{"compound": "gold germanide (AuGe4)", "space_group": "#68", "system": "+1.2% biaxial strain in the (010) plane", "method": "PET-MAD-S 1.6 (machine-learned potential)", "mean atomic volume [Å3/atom]": 19.3}
{"compound": "iron palladium boride (FePd3B4)", "space_group": "#25", "system": "spins 120° spiral", "method": "DFT (PBEsol)", "maximum atom-resolved spin moment [μB]": 1.278}
{"compound": "ordered Sn0.5Ge0.5Se2", "system": "free-standing 2D crystal", "method": "SCAN", "E_vac − E_CBM [eV]": 5.64}
{"compound": "intermetallic Co3Mo2Al", "space_group": "#123", "method": "HSE06 hybrid DFT", "lowest zone-centre optic mode frequency (negative when imaginary) [cm^-1]": 122.0}
{"compound": "strontium bismuth oxide (SrBi2O4)", "space_group": "#12", "system": "at 3 GPa", "method": "DFT-LDA", "theoretical direct band gap [eV]": 2.542}
{"compound": "intermetallic ZrRhAl5", "space_group": "#123", "method": "AM05", "remark": "doubtful: it includes the strain energy of another functional's geometry", "ΔHf [eV/atom]": -0.59}
{"compound": "Fe2 Pb3 Rh8 Sn1 Zn2", "space_group": "#139", "system": "+0.8% uniaxial strain along [001]", "method": "DFT (PBEsol)", "mean transverse normal strain [%]": -0.328}
{"compound": "KrF3", "space_group": "P21/c", "method": "HSE06+D3", "mean atomic volume [Å3/atom]": 17.7}
{"compound": "C4 Ca3 Mg1 N8", "space_group": "#166", "method": "DFT-LDA", "remark": "doubtful: it includes the strain energy of another functional's geometry", "ΔHf [eV/atom]": -0.98}
{"compound": "barium calcium vanadium oxide (BaCaV2O7)", "space_group": "#5", "method": "DFT (PBEsol)", "lowest zone-centre optic mode frequency (negative when imaginary) [cm^-1]": 40.86, "one-third of the trace of the high-frequency dielectric tensor": 3.634, "polarization-averaged long-wavelength refractive index": 1.906}
{"compound": "ZrMn6GaSn5", "space_group": "P-6m2", "system": "on the lattice of ZrMn6GaPb5", "method": "DFT (PBEsol)", "magnetic moment [μB/atom]": 1.02}
{"compound": "potassium mercury phosphide (K4HgP2)", "space_group": "#166", "system": "-0.5% biaxial strain in the (11-20) plane", "method": "DFT-LDA", "conduction-band effective mass [m_e]": 0.30}
{"compound": "intermetallic Fe3Co4Sn", "space_group": "#123", "method": "TM", "density of states within about 0.2 eV of the Fermi energy [states/eV per atom]": 0.606, "spin polarisation in the vicinity of the Fermi level [%]": -44.65, "maximum atom-resolved spin moment [μB]": 2.854}
{"compound": "S1 Se3 Sr6 Te2", "space_group": "#12", "system": "on the lattice of Ba6SSe3Te2", "method": "HSE06 hybrid DFT", "theoretical bandgap energy [eV]": 2.90}
{"compound": "intermetallic Mo3Cr5", "space_group": "#123", "method": "DFT (PBEsol)", "mean atomic volume [Å3/atom]": 12.8}
{"compound": "BaPtO3", "space_group": "P6322", "method": "r2SCAN meta-GGA", "mean atomic volume [Å3/atom]": 17.3}
{"compound": "C2H6Te6", "space_group": "P21/c", "method": "r2SCAN+D3(BJ)", "density of states within about 0.4 eV of the Fermi energy [states/eV per atom]": 0.207}
{"compound": "CB4Cl6O", "space_group": "R3m", "method": "DFT-LDA", "remark": "doubtful", "hole conductivity effective mass (directional harmonic mean) [m_e]": 4.044}
{"compound": "Cd3S2Se", "space_group": "C2/c", "method": "DFT (PBEsol)", "mean atomic volume [Å3/atom]": 20.6}
{"compound": "strontium aluminum oxide (Sr2Al2O5)", "space_group": "#123", "method": "DFT (PBEsol)", "conduction-band effective mass [m_e]": 0.44}
{"compound": "barium copper oxide (BaCuO2)", "space_group": "#129", "method": "r2SCAN meta-GGA", "mass per unit volume [g cm⁻³]": 6.550, "average nearest-neighbor distance [Å]": 2.195, "cell parameter a [Å]": 3.890, "mean distance d_avg of the 5 nearest atoms from the Cu site [Å]": 2.049}
{"compound": "intermetallic Nb4W2Mo3", "space_group": "#164", "system": "+1% biaxial strain in the (0001) plane, other dimensions held", "method": "DFT (PBEsol)", "strain energy per atom [meV atom⁻¹]": 4.709, "avg. in-plane stress (+ = tension) [GPa]": 5.174}
{"compound": "ordered Hf0.75Zr0.25Se2", "space_group": "#166", "method": "r2SCAN meta-GGA", "median photon energy of the optical transitions [eV]": 3.589}
{"compound": "V4W4Sn", "space_group": "Imm2", "system": "at 4 GPa", "method": "r2SCAN meta-GGA", "density of states within about 0.2 eV of the Fermi energy [states/eV per atom]": 0.918}
{"compound": "calcium silver zinc phosphide (Ca3Ag2Zn2P4)", "space_group": "#164", "method": "PET-OMat-S (machine-learned potential)", "arithmetic mean of the Voigt and Reuss shear moduli [GPa]": 36.55, "E_VRH [GPa]": 92.17, "elastic stiffness constant C11 [GPa]": 134.7, "elastic stiffness constant C12 [GPa]": 56.66, "elastic stiffness constant C13 [GPa]": 30.41, "elastic stiffness constant C33 [GPa]": 92.53}
{"compound": "ZnAl2SnN4", "space_group": "I-42m", "method": "PET-MAD-S 1.6 (machine-learned potential)", "elastic stiffness constant C44 [GPa]": 146.6, "polycrystalline Poisson's ratio ν (Hill average)": 0.262, "longitudinal sound velocity vl (polycrystalline) [km/s]": 7.755, "S-wave velocity of the polycrystalline material [km/s]": 4.403, "elastic Debye temperature θD [K]": 639.4}
{"compound": "thallium gallium aluminum antimonide (Tl3GaAlSb5)", "space_group": "#44", "system": "-0.8% biaxial strain in the (010) plane", "method": "DFT (PBEsol)", "theoretical bandgap energy [eV]": 0.00}
{"compound": "Sn", "space_group": "#191", "method": "GFN1-xTB (tight binding)", "mean atomic volume [Å3/atom]": 22.4, "lab value": "Sn (I41/amd): volume 27.05 Å³/atom (diffraction)"}
{"compound": "Cd3 Hg1 Se2 Te2", "space_group": "#160", "method": "r2SCAN meta-GGA", "mean atomic volume [Å3/atom]": 32.1}
{"compound": "MgCuZn2Se4", "space_group": "I-42m", "method": "TASK", "density of states within about 0.2 eV of the Fermi energy [states/eV per atom]": 0.687}
{"compound": "Ba1 La1 Nb1 O6 Sr1", "space_group": "#8", "method": "r2SCAN meta-GGA", "remark": "doubtful", "hole conductivity effective mass (directional harmonic mean) [m_e]": 3.303}
{"compound": "calcium lead tin oxide (Ca3PbSn2O9)", "space_group": "#164", "method": "DFT (PBEsol)", "mean atomic volume [Å3/atom]": 13.8}